{"formula": "Cu5SbS4", "sg": "Cmc21", "xc": "HSE06", "computed bandgap [eV]": 1.2}
{"formula": "AgSbF6", "sg": "R-3", "xc": "HSE06", "computed minimum direct band gap [eV]": 4.29}
{"formula": "triclinic CaLi₃SiN₃", "sg": "P1̄", "xc": "r2SCAN", "mean atomic volume [Å³ per atom]": 10}
{"formula": "orthorhombic Mg₂TiO₄ (magnesium orthotitanate)", "sg": "Imma", "xc": "DD-r2SCANH", "DD-r²SCANH direct–fundamental gap difference E_g,dir − E_g [eV]": 0.01}
{"formula": "orthorhombic MoUB₄", "sg": "Pbam", "xc": "r2SCAN", "ΔH_f [eV atom⁻¹]": -0.6}
{"formula": "tetragonal NiGdSrO₄", "sg": "I4mm", "xc": "r2SCAN", "ΔH_f [eV atom⁻¹]": -2.6}
{"formula": "Na2TlBi", "sg": "Fm-3m", "xc": "HSE06", "computed bandgap [eV]": 0.3}
{"formula": "ScCrIrO6", "sg": "P-31c", "case": "transition: Curie", "xc": "r2SCAN", "ΔE (magnetically ordered → spin-disordered) [meV per spin]": 115, "local magnetic moment size in the magnetically disordered state relative to the ordered state [%]": 102, "change in pressure from ordered to disordered local moments [GPa]": 0.3}
{"formula": "monoclinic Zn₃K₂CsAs₃", "sg": "Cm", "xc": "HSEsol", "net spin moment [μB/atom]": 0.0}
{"formula": "orthorhombic SiO₂N", "sg": "Fdd2", "xc": "r2SCAN", "computed minimum direct band gap [eV]": 6.31}
{"formula": "orthorhombic RhTaGe", "sg": "Pnma", "xc": "r2SCAN", "modulus of rigidity (G) [GPa]": 101.5, "modulus of elasticity [GPa]": 266}
{"formula": "orthorhombic VLuO₃", "sg": "Pnma", "xc": "r2SCAN fit to orders, Monte Carlo", "Curie temperature from energy mapping [K]": 97}
{"formula": "orthorhombic OsCrP", "sg": "Pnma", "xc": "r2SCAN", "D_calc [g/cm^3]": 11.14, "energy relative to competing phases [meV per atom]": -60, "cohesive energy [eV atom⁻¹]": 5.44}
{"formula": "orthorhombic CdLi₂SiO₄", "sg": "Pmn2₁", "xc": "r2SCAN", "ΔH_f [eV atom⁻¹]": -2.4}
{"formula": "rhombohedral GaCoLa₂O₆", "sg": "R3̄", "xc": "r2SCAN", "mean atomic volume [Å³ per atom]": 11}
{"formula": "monoclinic Sn₄Ni₃", "sg": "C2/m", "observed": "formation enthalpy -168 kJ/mol (solution calorimetry in liquid tin)", "xc": "PBE", "ΔH_f [eV atom⁻¹]": -0.2}